Computed values

IrCuAl (P3m1) / r2SCAN (remark: doubtful: it includes the strain energy of another functional's geometry) / formation energy from the elements -0.25 eV atom⁻¹
HfMo3N4 (P4/mmm) / SevenNet-l3i5 (machine-learned potential) / lowest ω_opt(Γ) (< 0 if imaginary) -333.8 cm⁻¹
Lu3ScS4 (Pm-3m) / r2SCAN (remark: without LO-TO splitting) / highest Γ-point phonon frequency 312 cm⁻¹
rock-salt strontia (Fm-3m), uniaxially strained by -1% along [001] / PBEsol (remark: without LO-TO splitting) / highest Γ-point phonon frequency 231 cm⁻¹ [expt.: unstrained SrO (Fm-3m): highest zone-centre phonon = 224.2 cm⁻¹ (TO mode)]
LaSi2TaO8 (I-4m2) / PBE0@PBE / calculated band gap 5.70 eV
HfTi2Se6, two-dimensional crystal, +1.2% in-plane uniaxial strain perpendicular to the shortest lattice vector / PET-OMat-S (machine-learned potential) / E_strain 1.020 meV/atom / σ2D (uniaxial, tensile positive) 0.690 N/m
TaWNi6 (P-6m2) / EAM (force field) / single-crystal elastic constant C11 198.5 GPa / single-crystal elastic constant C12 337.2 GPa / single-crystal elastic constant C13 117.3 GPa / single-crystal elastic constant C33 341.4 GPa / single-crystal elastic constant C44 40.01 GPa
AgIn2Au (Cmmm) / LDA / ρ_calc 11.03 g/cm^3 / average nearest-neighbor distance ⟨dNN⟩ 2.770 Å / lattice parameter a 2.988 Å / lattice constant b 5.762 Å / length of lattice vector c 9.345 Å / avg. NN distance at the Au site (10 neighbors) 3.003 Å